Computed values

Calculations on Ga4Ge3SiSe4 (R-3m) with r2SCAN+D4 yield a calculated Kane energy of the transition across the least direct gap of 2.87 eV. Calculations on half-Heusler ZrRhSb with DFT-r2SCAN yield an energy of formation of -1.14 eV per atom. With DFT-r2SCAN, we obtain for hexagonal intermetallic WAl3 (P6_3/mmc) a volume of 15.0 Å³ per atom. With r2SCAN+U, we obtain for Na3AgCu4O8 (C2/m) (temperature: 300) a lattice thermal conductivity in its best direction at 300 K by the Boltzmann equation in r2SCAN+U of 25.87 W/(m K), a mean lattice thermal conductivity with one isotope of each element at 300 K by the Boltzmann equation in r2SCAN+U of 10.38 W/(m K), a share of the heat-carrying phonons' scattering that is by four-phonon collisions at 300 K by the Boltzmann equation in r2SCAN+U of 12.0 %, a free path beyond which half of the heat is carried at 300 K by the Boltzmann equation in r2SCAN+U of 13.8 nm, a lattice thermal conductivity along a at 300 K by the Boltzmann equation in r2SCAN+U of 2.51 W/(m K) and a lattice thermal conductivity along b at 300 K by the Boltzmann equation in r2SCAN+U of 25.87 W/(m K). With HSEsol, we obtain for AgNiCoO4 (Pna21) a net moment of 0.00 μB per atom. Measurements on Zr3Ag (P4/mmm) find a volume of 20.78 Å³/atom (diffraction). Calculations on cubic intermetallic Zr3Ag (Pm-3m) with r2SCAN+rVV10 yield a volume of 21.0 Å³ per atom. When ZrO2 (P21/c) is measured, the shear modulus is 97 GPa (baddeleyite) and the Young's modulus is 250 GPa (monoclinic). Calculations on monoclinic ZrO2 (P21/c) with r2SCAN+rVV10 yield a shear modulus of 93 GPa and a Young's modulus of 237 GPa. With Boltzmann equation in r2SCAN, we obtain for Be2AlF7 (P312) (temperature: 300, grain: 20) a mean lattice thermal conductivity at 300 K by the Boltzmann equation in r2SCAN of 9.88 W/(m K), a lattice thermal conductivity in its worst direction at 300 K by the Boltzmann equation in r2SCAN of 9.22 W/(m K), a ratio of the best direction's lattice thermal conductivity to the worst's at 300 K by the Boltzmann equation in r2SCAN of 1.11, a mean width of the phonons, as a share of their frequency, at 300 K by the Boltzmann equation in r2SCAN of 1.53 %, a share of the lattice thermal conductivity that is tunnelling between modes at 300 K by the Boltzmann equation in r2SCAN of 3.18 % and a mean lattice thermal conductivity in r2SCAN at 300 K in grains of 20 nm of 4.2 W/(m K).